Calculated properties

## Ag4 Rh1 Sc5 (P4/mmm, #123)
MACE-MPA-0 (machine-learned potential) results
elastic constant C44: 39.35 GPa
Poisson's ratio (Hill average): 0.318
longitudinal speed of sound in a polycrystal: 4.274 km/s
transverse speed of sound in a polycrystal: 2.208 km/s
elastic Debye temperature: 272.8 K

## YbHCl (P4/nmm)
r2SCAN meta-GGA results
elastic constant C44: 41.14 GPa
Poisson's ratio (Hill average): 0.235
longitudinal speed of sound in a polycrystal: 3.575 km/s
transverse speed of sound in a polycrystal: 2.103 km/s
elastic Debye temperature: 274.4 K

## Co1 Ni1 Sn1 Zr1 (F4̄3m, #216)
GGA-PBEsol results
elastic constant C44: 65.30 GPa
Poisson's ratio (Hill average): 0.367
longitudinal speed of sound in a polycrystal: 5.132 km/s
transverse speed of sound in a polycrystal: 2.355 km/s
elastic Debye temperature: 320.8 K

## wurtzite cadmium(II) selenide (P6₃mc, #186)
GGA-PBEsol results
elastic constant C44: 12.78 GPa
Poisson's ratio (Hill average): 0.370
longitudinal speed of sound in a polycrystal: 3.580 km/s
transverse speed of sound in a polycrystal: 1.627 km/s
elastic Debye temperature: 179.3 K
experiment: C44 = 13 GPa (hexagonal, 298 K, ultrasound), Poisson's ratio = 0.37, longitudinal speed of sound = 3.57 km/s (single crystal, low temperature, resonant Brillouin scattering), transverse speed of sound = 1.622 km/s (polycrystal, 295 K, ultrasonic pulse-echo), Debye temperature = 181 K

## AgLaO2 (R-3m)
GGA-PBEsol results
elastic constant C44: 8.66 GPa
Poisson's ratio (Hill average): 0.390

## Ca6 Cu1 Ga6 Pd1 Sn4 (P6̄2m, #189)
PET-MAD-S 1.6 (machine-learned potential) results
elastic constant C44: 40.83 GPa
highest zone-centre vibration of the computed cell: 230.6 cm⁻¹
energy of mixing from Ca3PdGa3Sn2 and Ca3CuGa3Sn2 in the P-62m structure: -0.084 meV/atom
Poisson's ratio (Hill average): 0.270
longitudinal speed of sound in a polycrystal: 4.161 km/s
transverse speed of sound in a polycrystal: 2.337 km/s

## As3 Ga4 In1 N2 (R3m, #160)
GGA-PBEsol results
elastic constant C44: 33.74 GPa
Poisson's ratio (Hill average): 0.297
Vickers hardness (empirical estimate): 5.740 GPa
longitudinal speed of sound in a polycrystal: 4.801 km/s
transverse speed of sound in a polycrystal: 2.579 km/s
elastic Debye temperature: 322.5 K

## As1 Cl1 Se1 (P3m1, #156)
PBEsol+D3 results
elastic constant C44: 19.84 GPa
Poisson's ratio (Hill average): 0.260

## Cu1 Pd2 V1 (P4/mmm, #123)
SevenNet-0 (machine-learned potential) results
elastic constant C44: 58.20 GPa
Poisson's ratio (Hill average): 0.367
longitudinal speed of sound in a polycrystal: 4.494 km/s
transverse speed of sound in a polycrystal: 2.059 km/s
elastic Debye temperature: 286.5 K

## dimagnesium silicate (Mg₂SiO₄) (P3̄m1, #164)
HSE06 hybrid DFT results
elastic constant C44: 81.77 GPa
Poisson's ratio (Hill average): 0.260
longitudinal speed of sound in a polycrystal: 8.246 km/s
transverse speed of sound in a polycrystal: 4.694 km/s
elastic Debye temperature: 710.6 K
experiment: Mg2SiO4 (Pnma): longitudinal speed of sound = 8.59 km/s (at room temperature, from the elastic moduli and density), transverse speed of sound = 5.02 km/s (298 K); Mg2SiO4 (olivine, Pnma): Poisson's ratio = 0.24 (single crystal, 298 K, Hill average from single-crystal elastic constants, ultrasonic pulse); Mg2SiO4 (α, Pnma): Debye temperature = 763 K (298 K, from elastic constants)

## C1 Hf6 O2 (P3̄1m, #162)
SevenNet-0 (machine-learned potential) results
elastic constant C44: 41.86 GPa
Poisson's ratio (Hill average): 0.387
longitudinal speed of sound in a polycrystal: 4.141 km/s
transverse speed of sound in a polycrystal: 1.780 km/s
elastic Debye temperature: 239.4 K

## wurtzite carborundum
GGA-PBEsol results
elastic constant C44: 148.7 GPa
Poisson's ratio (Hill average): 0.178
longitudinal speed of sound in a polycrystal: 12.08 km/s
transverse speed of sound in a polycrystal: 7.560 km/s
elastic Debye temperature: 1136 K
experiment: SiC (3-layer polytype, F-43m): Debye temperature = 1110 K (calorimetric, T→0 limit from published cryogenic heat capacities); SiC (4H, P63mc): Poisson's ratio = 0.14 (single crystal, 298 K); SiC (phase not stated): longitudinal speed of sound = 11400 m/s, or 11.4 km/s (ceramic, sintered plate, average of nine points, ultrasonic pulse-echo), transverse speed of sound = 7.8 km/s (ceramic, armour-grade tile, density 3.154 g/cm3, ultrasonic)

## InAlSb2 (P3m1)
r2SCAN meta-GGA results
elastic constant C44: 21.69 GPa
Poisson's ratio (Hill average): 0.270
longitudinal speed of sound in a polycrystal: 4.136 km/s
transverse speed of sound in a polycrystal: 2.321 km/s
elastic Debye temperature: 241.6 K

## Ge1 Mn3 Nb2 (P6₃/mmc, #194)
PET-OMat-S (machine-learned potential) results
elastic constant C44: 74.36 GPa
Poisson's ratio (Hill average): 0.284
longitudinal speed of sound in a polycrystal: 5.370 km/s
transverse speed of sound in a polycrystal: 2.950 km/s
elastic Debye temperature: 407.9 K

## Au1 Ni2 Zr2 (P4/mbm, #127)
PET-OMat-S (machine-learned potential) results
elastic constant C44: 63.65 GPa
Poisson's ratio (Hill average): 0.334
longitudinal speed of sound in a polycrystal: 4.692 km/s
transverse speed of sound in a polycrystal: 2.342 km/s
elastic Debye temperature: 307.1 K

## Ba1 Cl4 Pb1 (P4/mmm, #123)
PET-OMat-S (machine-learned potential) results
elastic constant C44: 6.15 GPa
Poisson's ratio (Hill average): 0.359
longitudinal speed of sound in a polycrystal: 3.308 km/s
transverse speed of sound in a polycrystal: 1.551 km/s
elastic Debye temperature: 164.5 K

## ordered Ta₁.₅Nb₀.₅Mo (P4/mmm, #123)
PET-OMat-S (machine-learned potential) results
elastic constant C44: 36.78 GPa
Poisson's ratio (Hill average): 0.393
longitudinal speed of sound in a polycrystal: 4.500 km/s
transverse speed of sound in a polycrystal: 1.889 km/s
elastic Debye temperature: 245.9 K

## Hf1 N6 Nb4 Ta1 (P6̄m2, #187)
PET-OMat-S (machine-learned potential) results
elastic constant C44: 156.8 GPa
Poisson's ratio (Hill average): 0.278

## C1 Hf3 N6 Ti4 (R3m, #160)
PET-OMAD-S (machine-learned potential) results
elastic constant C44: 190.8 GPa
Poisson's ratio (Hill average): 0.239

## Al3 Nb2 Ru1 (P6₃/mmc, #194)
MACE-MPA-0 (machine-learned potential) results
elastic constant C44: 74.89 GPa
Poisson's ratio (Hill average): 0.287
longitudinal speed of sound in a polycrystal: 6.075 km/s
transverse speed of sound in a polycrystal: 3.321 km/s
elastic Debye temperature: 438.8 K

## rubidium aluminate (RbAlO₂) (I4̄2d, #122)
SevenNet-l3i5 (machine-learned potential) results
elastic constant C44: 21.74 GPa
Poisson's ratio (Hill average): 0.323
longitudinal speed of sound in a polycrystal: 5.367 km/s
transverse speed of sound in a polycrystal: 2.744 km/s
elastic Debye temperature: 363.4 K

## Hg1 Ir2 Mo1 (P4/mmm, #123)
PET-OMat-S (machine-learned potential) results
elastic constant C44: 64.70 GPa
Poisson's ratio (Hill average): 0.336
longitudinal speed of sound in a polycrystal: 4.202 km/s
transverse speed of sound in a polycrystal: 2.090 km/s
elastic Debye temperature: 275.5 K

## Ag1 Cu1 In2 Te4 (I4̄2m, #121)
GGA-PBEsol results
elastic constant C44: 23.85 GPa
Poisson's ratio (Hill average): 0.341
longitudinal speed of sound in a polycrystal: 3.414 km/s
transverse speed of sound in a polycrystal: 1.678 km/s
elastic Debye temperature: 178.1 K

## ordered SrSi₀.₅Ge₀.₅H₆ (R3̄m, #166)
GGA-PBEsol results
elastic constant C44: 10.79 GPa
highest zone-centre vibration of the computed cell: 1837 cm⁻¹
Poisson's ratio (Hill average): 0.275
longitudinal speed of sound in a polycrystal: 5.026 km/s
transverse speed of sound in a polycrystal: 2.800 km/s
elastic Debye temperature: 436.1 K

## SrZn2F6 (P-31m)
BEEF-vdW results
elastic constant C44: 33.41 GPa
Poisson's ratio (Hill average): 0.328
longitudinal speed of sound in a polycrystal: 4.935 km/s
transverse speed of sound in a polycrystal: 2.499 km/s
elastic Debye temperature: 337.2 K

## In1 S1 Ti2 (R3m, #160)
PET-OMAD-S (machine-learned potential) results
elastic constant C44: 71.35 GPa
Poisson's ratio (Hill average): 0.275
longitudinal speed of sound in a polycrystal: 5.492 km/s
transverse speed of sound in a polycrystal: 3.061 km/s
elastic Debye temperature: 393.2 K

## Ag2 C1 Sc2 (R3̄m, #166)
PET-OMAD-S (machine-learned potential) results
elastic constant C44: 34.13 GPa
Poisson's ratio (Hill average): 0.320
longitudinal speed of sound in a polycrystal: 4.511 km/s
transverse speed of sound in a polycrystal: 2.322 km/s
elastic Debye temperature: 302.7 K

## Ge1 Sc1 Te1 (P4/nmm, #129)
PET-OMat-S (machine-learned potential) results
elastic constant C44: 44.93 GPa
Poisson's ratio (Hill average): 0.206
longitudinal speed of sound in a polycrystal: 4.537 km/s
transverse speed of sound in a polycrystal: 2.762 km/s
elastic Debye temperature: 323.3 K

## Au5 Ta1 (P6̄2m, #189)
PET-OMAD-S (machine-learned potential) results
elastic constant C44: 44.07 GPa
Poisson's ratio (Hill average): 0.365
longitudinal speed of sound in a polycrystal: 3.707 km/s
transverse speed of sound in a polycrystal: 1.711 km/s
elastic Debye temperature: 224.0 K

## ordered Cd₀.₈Zn₀.₂O (R3m, #160)
r2SCAN meta-GGA results
elastic constant C44: 12.52 GPa
Poisson's ratio (Hill average): 0.426
longitudinal speed of sound in a polycrystal: 4.559 km/s
transverse speed of sound in a polycrystal: 1.635 km/s
elastic Debye temperature: 222.5 K

## Cl2 Co2 O4 Sr3 (I4/mmm, #139)
MACE-MPA-0 (machine-learned potential) results
elastic constant C44: 25.88 GPa
Poisson's ratio (Hill average): 0.253
longitudinal speed of sound in a polycrystal: 4.594 km/s
transverse speed of sound in a polycrystal: 2.642 km/s
elastic Debye temperature: 341.0 K

## La1 Sn6 V6 (P6/mmm, #191)
SevenNet-l3i5 (machine-learned potential) results
elastic constant C44: 49.74 GPa
Poisson's ratio (Hill average): 0.312
longitudinal speed of sound in a polycrystal: 4.975 km/s
transverse speed of sound in a polycrystal: 2.600 km/s
elastic Debye temperature: 323.7 K